PBE+D3(BJ)+U gives the (10-10) OZn surface (film thickness 5.6 Å) a CBM depth below vacuum of 4.4 eV. Measurements on the (10-10) surface of OZn (P63mc) find an electron affinity of 4.6 eV ((10-10) face).

LDA predicts that a sheet of ordered GeS0.5Se0.5 (P2_1/m) (layer number N = 1) has a CBM depth below vacuum of 3.7 eV.

GGA-PBE predicts that the (110) InSb surface (film thickness 11.7 Å) has a CBM depth below vacuum of 4.0 eV. Experimentally, the (110) surface of InSb (F-43m) has an electron affinity of 4.59 eV (single crystal, (110) face, photoelectric threshold minus gap).

PBE+D3 gives a sheet of BiSbSeTe2 (P2/m) (layer number N = 1) a CBM depth below vacuum of 4.4 eV.

optB88-vdW predicts that a sheet of SSe5W3 (remark: doubtful) has a CBM depth below vacuum of 3.8 eV.

GGA-PBE predicts that a sheet of SnGeS2Se2 (remark: doubtful) has a CBM depth below vacuum of 5.4 eV.

r²SCAN predicts that the (100) As2Bi3GaIn4 surface (I-4m2) (film thickness 4.6 Å) has a CBM depth below vacuum of 4.1 eV.

LDA predicts that a sheet of ordered MoS1.5Se0.5 (C2/m) (3 layers thick) (remark: doubtful) has a CBM depth below vacuum of 4.3 eV.

revPBE+D3 predicts that the (11-20) ordered Ga0.5Al0.5P surface (P3m1) (film thickness 5.8 Å) has a CBM depth below vacuum of 4.4 eV.

LDA gives a sheet of ordered Mg0.5Cd0.5I0.5Cl1.5 a CBM depth below vacuum of 3.7 eV.

SCAN predicts that the (110) TeZn surface (film thickness 4.3 Å) has a CBM depth below vacuum of 2.9 eV. When TeZn (F-43m) is measured, the electron affinity is 3.5 eV (300 K).

r²SCAN gives the (0001) surface of Sc2O3 (R-3c) (4.8 Å film) a CBM depth below vacuum of 1.1 eV.